Simulation summary

| crystal | space group | case | functional | remark | result | experiment |
|---|---|---|---|---|---|---|
| Pb3S2Se | P-3m1 | -3% biaxial strain in the (0001) plane | WC | - | calculated band gap 0.0 eV | - |
| monoclinic SiGe | Cc | (010) biaxial strain, ε = -3% | GGA-PBEsol | - | mean in-plane stress, positive in tension -5.533 GPa | - |
| monoclinic Pd₃HgCd₃Sn | Pm | (100) biaxial strain, ε = -2% | GGA-PBE | - | lattice constant a 5.910 Å; lattice constant b 4.404 Å; lattice constant c 5.950 Å; density 10.74 g/cm³; mean distance to the nearest neighbour 2.766 Å; shortest distance from Pd to its first shell of neighbours 2.726 Å | - |
| α-Al₂O₃ | R3̄c | - | GGA-PBEsol | - | volume 9 Å³/atom | volume = 8.48 Å³/atom (diffraction) |
| triclinic ZnCd₃S₃Se | P1 | P1 chemical order, 42% hetero-pairs | GGA-PBEsol | - | calculated band gap 1.0 eV | - |
| orthorhombic HfNbTi₂O₈ | Cmm2 | +1.5% shear, axes [100] and [001] | GGA-PBEsol | doubtful | density of states within about 0.4 eV of the Fermi level 0.345 states/eV per atom; spin polarisation near the Fermi level 37.91 % | - |
| rutile SnO2 | P42/mnm | - | LDA | - | energy of formation -1.9 eV/atom | formation enthalpy = -138.8 kcal/mol (rutile) |
| monoclinic Fe₄PtNi₃ | C2/m | (001) biaxial strain, ε = +2% | vdW-DF-C09 | - | density of states within about 0.2 eV of the Fermi level 0.626 states/eV per atom; spin polarisation near the Fermi level -45.65 %; largest spin moment on one atom 2.685 μB | - |
| trigonal MnVAsSb | P3m1 | pressurized to 2 GPa | GGA-PBEsol | - | volume 17 Å³/atom | - |
| tetragonal MoSiC₂ | P4̄m2 | - | MACE-MPA-0 (machine-learned potential) | without LO-TO splitting | top optical phonon 706 cm-1 | - |
| Ga₂SeTe₂ | - | sheet | GGA-PBEsol | - | work function 5.1 eV | - |
| Sn5Ge7Si4 | P3m1 | - | PET-OMAD-S (machine-learned potential) | without LO-TO splitting | top optical phonon 409 cm-1 | - |